First-principles data

compound  symmetry  experimental value  method  volume [Å³/atom]
Ca2Ta8O11  I4/mmm  -  DFT-r2SCAN  12.9
Ba2SnO4  #123  Ba2SnO4 (I4/mmm): volume 16.17 Å³/atom (diffraction)  DFT-r2SCAN  16.4
SmAuPb  #194  -  DFT-r2SCAN  25.6
ScZr2In  #139  -  r2SCAN+rVV10  22.3
NiPt7  #225  -  DFT-r2SCAN  14.8
Ho2HfPt9  P4/mmm  -  DFT-r2SCAN  16.6
β1-K2UF6  -  volume 15.49 Å³/atom (diffraction)  r2SCAN+rVV10  15.0
CoB2O4  C2/c  -  r2SCANh  7.8
RuTaO4  I41md  -  r2SCANh  11.2
La3InTe2  #71  -  DFT-r2SCAN  34.9
sulvanite Cu3NbSe4  -  -  r2SCANh  22.8
Ta3Ni7  P-1  -  DFT-r2SCAN  12.4
Ti2CSb  #194  -  DFT-PBEsol  14.5
G-phase Nb6Ni16Ge7  -  -  DFT-r2SCAN  12.6
zinc-blende CdTe  F-43m  volume 34.01 Å³/atom (diffraction)  r2SCAN+rVV10  34.6
CaAg2In  #225  -  DFT-r2SCAN  21.5